First-principles data

Formula; Symmetry; System; Functional; Volume [Å³/atom]; experiment
TiNbMo4 intermetallic; No. 216; -; DFT-PBEsol; 16.6; -
PbF4; I4/mmm; -; rev-vdW-DF2; 15.0; volume = 14.48 Å³/atom (diffraction)
LuGa3Al2 intermetallic; No. 164; -; MACE-MPA-0 (machine-learned potential); 18.3; -
Ta3Ir5; Amm2; at 12 GPa; DFT (r2SCAN); 14.8; -
ordered Ga0.25Al0.75Sb; No. 38; -; vdW-DF3-opt1; 29.1; -
O1-NiO2; P-3m1; -0.8% uniaxial strain along [1-100]; r²SCAN+D3(BJ); 9.7; -
Tl2SnPbTe3; Cm; -; PET-MAD-S 1.6 (machine-learned potential); 36.6; -
Sr2Lu2Cu2Se3S3; Cm; -; DFT-PBEsol; 21.6; -
InCu2Bi intermetallic; No. 59; -; DFT-PBEsol; 19.4; -
Zr3Ti2Zn intermetallic; No. 123; -; DFT (r2SCAN); 19.8; -
Mo3Au2 intermetallic; No. 139; -; DFT-PBEsol; 16.0; -
ordered AlP0.5Sb0.5; No. 115; +2% isotropic strain within the (110) plane; optPBE-vdW; 25.9; -